First-principles data

## C6H6In2Cl2Se4 in P-1, at 1 GPa
HSE06+D3 results
theoretical band gap: 4.04 eV

## WMnSrO<sub>6</sub> in P312, trigonal
r2SCAN results
theoretical band gap: 2.48 eV

## C<sub>46</sub>H<sub>54</sub>Si<sub>2</sub> in P-1, triclinic
non-SCC DFTB+LJ (tight binding) results
theoretical band gap: 1.47 eV

## Sn2CdS3 in Cmmm, Cmmm order
HSE06 results
theoretical band gap: 0.00 eV

## B<sub>7</sub>N<sub>2</sub>P<sub>5</sub> in I-4m2, tetragonal
AM05 results
theoretical band gap: 0.44 eV

## UNiSn5 in P4/mmm
HSEsol results
theoretical band gap: 0.00 eV

## Ca<sub>4</sub>Cs<sub>4</sub>AsPSb<sub>2</sub> in Fmm2, orthorhombic
B3LYP results
theoretical band gap: 2.71 eV

## Sn3C2 in I-4m2
HSE06 results
theoretical band gap: 0.00 eV

## HgAl2Te4 in P-42m
r2SCAN results
theoretical band gap: 1.12 eV

## La<sub>4</sub>SeS<sub>3</sub>O<sub>4</sub> in Cm, monoclinic, at 2 gigapascals
HSE06@PBE results
theoretical band gap: 2.12 eV

## GaLuO<sub>3</sub> in Pm-3m, cubic
vdW-DF-C09 results
theoretical band gap: 2.95 eV

## LiCuBi2O2S2 in P-4m2
GW (G0W0 from r2SCAN) results
theoretical band gap: 1.34 eV

## CrPbCs<sub>2</sub>Cl<sub>6</sub> in Fm-3m, cubic, FM
HSE06 results
theoretical band gap: 0.00 eV

## PtAg2CuIn2 in P3m1
HSE06 results
theoretical band gap: 0.00 eV

## L12 CuAu<sub>3</sub>
r2SCAN results
theoretical band gap: 0.00 eV
experiment: band gap = 0 eV (ordered L1_2, metallic, no gap)

## BiSbSe<sub>3</sub> in Cm, monoclinic
HSE12s results
theoretical band gap: 0.95 eV

## Zn<sub>6</sub>NAsBi<sub>2</sub> in Fm-3m, cubic
HSE06 results
theoretical band gap: 0.00 eV

## zinc metagermanate (ZnGeO<sub>3</sub>) in Cmcm, orthorhombic
r2SCAN results
remark: doubtful
theoretical band gap: 2.30 eV

## C40 TiSi2 in P6222, -1% biaxial strain in the (10-10) plane
HSE06 results
theoretical band gap: 0.00 eV
experiment: unstrained TiSi2 (Fddd): band gap = 0 eV (a metal, no gap)

## Cd<sub>5</sub>ZnSe<sub>3</sub>Te<sub>3</sub> in Pm, monoclinic
HSE06 results
theoretical band gap: 1.00 eV

## Hf2VSi2Ge in Cmmm
r2SCAN results
theoretical band gap: 0.00 eV

## PtSnS<sub>3</sub>Te in P3m1, trigonal, ε_[11-20] = -1.6%, uniaxial
vdW-DF3-opt1 results
theoretical band gap: 0.00 eV

## germanium(IV) fluoride (GeF<sub>4</sub>) in I-43m, cubic, at 2 gigapascals
TASK results
theoretical band gap: 7.42 eV

## MnNa<sub>2</sub>F<sub>6</sub> in P-31m, trigonal, ferromagnetic (0001) planes stacked antiferromagnetically
r2SCANh results
theoretical band gap: 5.01 eV

## Ga<sub>2</sub>CuAuLa in P4/nmm, tetragonal, +1% biaxial strain parallel to (001)
PBEsol results
theoretical band gap: 0.00 eV

## InBi in P4/nmm, -2% uniaxial strain along [110]
PBEsol results
remark: doubtful: it relaxed to a cell whose proportions differ from the given one's by over 8%
theoretical band gap: 0.00 eV

## Pb<sub>5</sub>STe<sub>2</sub>Se<sub>2</sub> in Imm2, orthorhombic, ε_[010] = +1%, uniaxial
HSE06 results
theoretical band gap: 0.80 eV

## SbPbF7 in P-1
DD-RSH-CAM+SOC results
theoretical band gap: 7.81 eV

## trifluorophosphine (PF<sub>3</sub>) in Ama2, orthorhombic
GW (G0W0 from r2SCAN) results
theoretical band gap: 10.28 eV

## CuLiRbAs in P2<sub>1</sub>/m, monoclinic, +3% biaxial strain parallel to (001)
GW (G0W0 from HSE06) results
theoretical band gap: 1.35 eV

## Co2Zn2AlSn in Amm2
r2SCAN-L results
theoretical band gap: 0.00 eV

## In<sub>5</sub>Sb<sub>3</sub>S<sub>3</sub> in Pmm2, orthorhombic, lattice parameters set to In<sub>5</sub>As<sub>3</sub>S<sub>3</sub> values
r2SCAN results
theoretical band gap: 0.00 eV